DFT results

Q: What does r2SCAN+rVV10 give for monoclinic InGeSiP (Cc)?
A: The crystallographic density D_x is 4.47 g/cm3, the formation energy ΔE_cp relative to the most competing phases is 64 meV per atom and the cohesion energy is 3.88 eV atom⁻¹.

Task: estimate the DD-r2SCANH result for monoclinic CaMg2(CO3)3 (Cc).
Answer: offset of the lowest direct gap above the band gap computed with DD-r²SCANH 0.03 eV

Task: estimate the phonons alone in r2SCAN, at 300 K result for Sc4AsSe3 (I4/mmm).
Answer: electron mean free path λ at 300 K (r2SCAN, with any SOC correction) 5.6 nm and phonon-limited electrical resistivity at 300 K (r2SCAN, including any spin-orbit correction) 27.84 uOhm cm

Q: What does hybrid DFT (HSE06) give for monoclinic silver plumbite (C2/c)?
A: The calculated bandgap is 2.47 eV.

Task: estimate the hybrid DFT (HSE06) result for tetragonal Li2CuTaSe4 (P-42m).
Answer: calculated smallest valence-to-conduction band separation at the same k-point 3.19 eV

Task: estimate the hybrid DFT (HSE06) result for monoclinic ThVN3 (C2/c).
Answer: calculated smallest valence-to-conduction band separation at the same k-point 2.89 eV

Task: estimate the TASK result for trigonal MgZn2As2 (P-3m1).
Answer: calculated bandgap 1.32 eV

Q: What does r2SCAN+rVV10 give for orthorhombic Cs3VTe4 (Cmc2_1)?
A: The mean atomic volume is 45.6 Å³/atom.

Task: estimate the DFT (r2SCAN) result for the (013) surface of Sr2Pd2Al (Immm).
Answer: E_vac − E_F 3.10 eV

Q: What does DFT (r2SCAN) give for orthorhombic LiMgIn2S4 (Imma)?
A: The mean atomic volume is 19.5 Å³/atom.

Task: estimate the hybrid DFT (HSE06) result for orthorhombic Li4Tl(CN2)2(NH2) (Cmm2).
Answer: calculated smallest valence-to-conduction band separation at the same k-point 3.15 eV

Task: estimate the DFT (r2SCAN) result for a (213)-oriented surface of tetragonal Li2BeTe2 (I-42d).
Answer: γ_surf 0.38 J/m²

Q: What does DFT (r2SCAN) give for monoclinic ZnAl3GeN5 (P2_1)?
A: The E_form is -1.10 eV atom⁻¹.

Q: What does r2SCAN+U give for a (100)-oriented surface of tetragonal molybdenum monoxide (P4_2/mmc)?
A: The γ_surf is 1.20 J/m².

Task: estimate the DFT (r2SCAN) result for orthorhombic Mo3C2 (Pmn2_1).
Answer: r2SCAN superconducting gap anisotropy on the Fermi surface 35 %, ξ_clean (r²SCAN) 45 nm, intrinsic London penetration depth calculated with r²SCAN 63 nm, twice the first moment of the Eliashberg function α²F(ω) in r2SCAN 948 meV² and α²F-weighted log-average phonon energy from r2SCAN 26.5 meV

Q: What does DFT (r2SCAN) give for cubic Ho4NiGa12 (Im-3m)?
A: The crystallographic density D_x is 8.50 g/cm3, the formation energy ΔE_cp relative to the most competing phases is 7 meV per atom and the electronic density of states at the Fermi level N(E_F) is 0.17 per eV per atom.

Q: What does DFT (r2SCAN) give for monoclinic Cs4KTlTi2O7 (P2_1)?
A: The K_0 is 24 GPa.

Q: What does DFT (r2SCAN) give for hexagonal TaFe6Ge6 (P6/mmm)?
A: The K_0 is 148 GPa.

Task: estimate the hybrid DFT (HSE06) result for cubic Y4Si3 (I-43d).
Answer: net magnetic moment μ 0.00 Bohr magnetons per atom

Q: What does Boltzmann equation in the hybrid HSE06 give for hexagonal ordered BiTa1.5Nb1.5S6 (P-62m) (temperature: 300) (remark: k-mesh untested)?
A: The orientationally averaged κ_ph at T = 300 K from the BTE with HSE06 force constants is 8.22 W/m·K, the lattice thermal conductivity along the least conductive direction at 300 K (BTE, HSE06) is 2.67 W/m·K and the ratio of κ_L along the most conductive direction to that along the least conductive at 300 K (Boltzmann transport, HSE06) is 4.12.

Experiment gives PbS (Fm-3m) an electron mass of 0.16 m_e (300 K, n-type, 1-17e17 cm-3, apparent Faraday mass assuming spherical energy surfaces, Faraday rotation) and a hole mass of 0.1 m_e (approximate).
Task: estimate the DFT (r2SCAN) result for tetragonal lead sulfide (P4/ncc).
Answer: minimum directional electron effective mass 0.15 m0, m*_e along the heaviest axis 0.99 m0, energy of the next band above the CBM at the same k-point, relative to the CBM 0.16 eV, smallest vertical gap to the next band up among states near the conduction band edge 0.00 eV, abs(E_c↑ − E_c↓) 0.00 eV and hole effective mass in the lightest direction 0.29 m0

Task: estimate the r2SCAN+U, from the elastic constants result for trigonal GaCrF6 (P312).
Answer: polycrystalline longitudinal sound velocity 6.08 km s⁻¹, transverse elastic wave velocity v_t of the polycrystalline material 3.56 km s⁻¹ and Θ_D (elastic) 523 K

Q: What does DFT (r2SCAN) give for cubic BaScO3 (Pm-3m)?
A: The crystallographic density D_x is 5.25 g/cm3, the formation energy ΔE_cp relative to the most competing phases is 101 meV per atom, the cohesion energy is 5.96 eV atom⁻¹ and the electronic density of states at the Fermi level N(E_F) is 0.69 per eV per atom.

In the lab, the (0001) surface of Co (P63/mmc) shows a work function of 5.1 eV (hcp, (0001) face, 300 K, photoemission).
Task: estimate the DFT (r2SCAN) result for a (0001)-oriented surface of hcp cobalt.
Answer: E_vac − E_F 5.00 eV

Experiment gives B2O3 (P3121) a volume of 9.05 Å³/atom (diffraction).
Task: estimate the DFT (r2SCAN) result for cubic boron oxide (Ia-3).
Answer: mean atomic volume 17.7 Å³/atom

Q: What does LDA against the same mixture relaxed again give for monoclinic Sr7LaPt2 (C2) (compare: mixture)?
A: The LDA decomposition energy (compound minus competing-phase mixture) is 42 meV per atom.

Q: What does r2SCANh give for monoclinic Zn2Ti3O8 (C2/m) (remark: without LO-TO splitting)?
A: The highest Γ-point phonon frequency is 732 1/cm.

In experiments on TiSi2 (Fddd), the shear modulus is 116.9 GPa (single crystal, Hill average of Nakamura's measured elastic constants) and the Young's modulus is 260 GPa.
Task: estimate the DFT (r2SCAN) result for hexagonal C40 titanium disilicide.
Answer: rigidity modulus 128 GPa and Young's modulus 299 GPa

Task: estimate the phonons alone in r2SCAN, at 300 K result for monoclinic Ti2V4C5 (C2/m).
Answer: r2SCAN electron mean free path at 300 K 10.9 nm

Q: What does DFT (r2SCAN) give for cubic Na4Li8Sn3Sb (Pm-3m)?
A: The mean atomic volume is 20.3 Å³/atom.

Task: estimate the r2SCAN+rVV10 result for rhombohedral Tl2TaNb2S6 (R32).
Answer: charge-current spin polarization P_j (majority spin positive) 0.00 %, r.m.s. velocity on the Fermi surface 3.70 10⁵ m/s, ħω_p (minimum over directions) 0.24 eV, resistivity–mean free path product 42.9 10⁻¹⁶ Ω m², ρ × λ (best axis) 28.7 10⁻¹⁶ Ω m² and free-carrier plasma frequency along the direction where it is highest 2.55 eV

Q: What does DFT (r2SCAN) give for a (331)-oriented surface of cubic YMnFe4 (F-43m)?
A: The γ_surf is 1.74 J/m².